First-principles data

At the HSE06@PBE level, matlockite-type BaFCl [#129] (+0.8% (001) biaxial strain) shows a theoretical energy band gap of 6.90 eV. At the PBEsol+D3 level, ordered Mg0.5Zn0.5O [#156] (+2% (0001) biaxial strain) (remark: doubtful: it relaxed to a cell whose proportions differ from the given one's by over 8%) shows a minimum optical phonon frequency ω_min at the Γ point (imaginary modes negative) of 179.5 1/cm. According to rev-vdW-DF2, ordered AlTe0.5Se0.5 [#186] (remark: without LO-TO splitting) has a highest-frequency Γ mode without LO–TO splitting of 435 1/cm. At the PET-MAD-S 1.6 (machine-learned potential) level, alpha-trisilicon tetranitride [#159] (ε_[0001] = -0.5%, uniaxial) shows an E_strained − E_unstrained of 0.330 meV/atom and a uniaxial stress σ (positive in tension) of -2.008 GPa. According to PET-OMat-S (machine-learned potential), ordered Ta0.5Nb0.5N [#187] (remark: without LO-TO splitting) has a highest-frequency Γ mode without LO–TO splitting of 633 1/cm. According to LDA, TiPtNi2Si4 [Pm] (at 5 GPa) has an a-axis length of 5.572 Å, a b-axis length of 2.971 Å, a unit cell dimension c of 6.231 Å, a crystallographic density Dx of 7.610 g/cc, an average distance from each atom to its closest neighbor of 2.348 Å and a minimum first-shell distance around Pt of 2.439 Å. According to LDA, TiSnS4 [#10] (4 GPa) has a N(E) within ~0.2 eV of EF of 0.181 states/eV per atom. At the vdW-DF-C09 level, B2 MgAg [#221] (-1.5% (111) biaxial strain) (remark: without LO-TO splitting) shows a highest-frequency Γ mode without LO–TO splitting of 227 1/cm. At the MACE-MPA-0 (machine-learned potential) level, MgCd2ZnS4 [P3m1] (P3m1 order with 40% unlike pairs) shows an atomic volume of 23.9 Å^3/atom. According to LDA, InGaO3 [#161] (using the BiGaO3 cell parameters) has a bulk modulus B0 of 121 GPa. According to optB86b-vdW, hafnium orthosilicate [#166] has a theoretical energy band gap of 1.74 eV. As measured, HfSiO4 (amorphous) has a band gap of 6.0 eV. At the PBEsol level, ordered BiIn0.5Ga0.5O3 [#187] (4.5 GPa) shows an electron effective mass m* of 0.38 m0. At the PBE level, zirconium monocarbide [#225] (using the TaC cell parameters) shows an average distance from each atom to its closest neighbor of 2.237 Å and a ⟨dNN⟩ (Zr site, 6-fold coordination) of 2.237 Å. According to MACE-MPA-0 (machine-learned potential), alpha-gallia [#167] has an atomic volume of 10.0 Å^3/atom. In the lab, Ga2O3 (C2/m) shows a volume of 10.44 Å³/atom (273 K, diffraction). According to PBEsol, Cu2O [Pn-3m] (+2.4% biaxial strain in the (001) plane) has an atomic volume of 12.8 Å^3/atom. Experimentally, unstrained Cu2O (Pn-3m) has a volume of 12.97 Å³/atom (diffraction). According to RPBE, ilmenite-type calcium tin oxide (ε_[0001] = +1%, uniaxial) has a theoretical energy band gap of 3.31 eV. In the lab, unstrained CaSnO3 (R-3) shows a band gap of 4.4 eV (powder, optical absorption). At the optB86b-vdW level, PdPb2 [#140] shows an atomic volume of 23.5 Å^3/atom. As measured, it has a volume of 22.95 Å³/atom (diffraction). At the PET-OMAD-S (machine-learned potential) level, bcc tantalum metal shows an atomic volume of 17.7 Å^3/atom. In experiments on it, the volume is 18.01 Å³/atom (diffraction). At the PBEsol level, AlB3N2P2 [#160] (3 GPa) shows an electron effective mass m* of 0.40 m0. According to rigid-ion Morse (force field), Ba4CaZr5O15 [Cmmm] has an atomic volume of 14.6 Å^3/atom. According to r2SCAN, V8TlO13 [#1] has a net magnetic moment μ of 0.04 μ_B/atom. At the GFN1-xTB (tight binding) level, Al4P2AsSb [P-42m] shows an isotropic shear modulus μ (Hill approximation) of 23.69 GPa, a Hill-averaged Young's modulus of 62.88 GPa, an elastic tensor component C11 of 87.87 GPa, an elastic tensor component C12 of 49.57 GPa, an elastic tensor component C13 of 46.80 GPa and an elastic tensor component C33 of 84.77 GPa. At the PBEsol level, CsCl-type NiTi shows an atomic volume of 13.1 Å^3/atom. Experiment gives NiTi (P21/m) a volume of 13.69 Å³/atom (diffraction). According to PBE+D3(BJ), gallium(III) phosphide has an isotropic shear modulus μ (Hill approximation) of 52.91 GPa, a Hill-averaged Young's modulus of 131.0 GPa, an elastic tensor component C11 of 132.2 GPa, an elastic tensor component C12 of 58.66 GPa and an elastic tensor component C44 of 67.56 GPa. In experiments on it, the shear modulus is 56.5 GPa, the Young's modulus is 140 GPa, the C11 is 140.5 GPa (zinc blende, 300 K), the C12 is 62.03 GPa (zinc blende, 300 K) and the C44 is 70.5 GPa (cubic, single crystal). According to r2SCAN, K4ZnP2 [#20] (+4.5% (001) biaxial strain) has an a-axis length of 5.960 Å, a b-axis length of 10.19 Å, a unit cell dimension c of 15.41 Å, a crystallographic density Dx of 2.013 g/cc, an average distance from each atom to its closest neighbor of 2.884 Å and a minimum first-shell distance around Zn of 2.196 Å. At the PET-OMat-S (machine-learned potential) level, LaYCr2O6 [#146] (2.5 GPa) shows an atomic volume of 11.8 Å^3/atom. According to PBE, Ba2Cd2BiAsF2 [#99] (-0.5% (001) biaxial strain) has an a-axis length of 4.553 Å, a unit cell dimension c of 9.918 Å, a crystallographic density Dx of 6.634 g/cc, an average distance from each atom to its closest neighbor of 2.783 Å, a minimum first-shell distance around Bi of 3.001 Å and a longest center-to-vertex distance in the Bi coordination polyhedron of 3.001 Å. At the PBE level, HfTa2Nb2Si5 [R3m] shows a theoretical energy band gap of 0.00 eV. According to revTPSS, Bi2RuFeO6 [#146] has a N(E) within ~0.2 eV of EF of 0.571 states/eV per atom, a spin polarization near the Fermi level of 45.57 % and a largest local magnetic moment (spin contribution) of 3.780 Bohr magnetons. According to PBEsol, GST-225 [#8] (-2% (001) biaxial strain) has an atomic volume of 29.0 Å^3/atom. According to PBE+D3(BJ), ordered W0.5Mo0.5S1.5Se0.5 [#8] has a hole eff. mass (directional harmonic avg.) of 0.745 m0. According to PBEsol, Nb2V2GeSi [P4mm] (on the lattice of Hf2V2GeSi) has a N(E) within ~0.2 eV of EF of 0.586 states/eV per atom.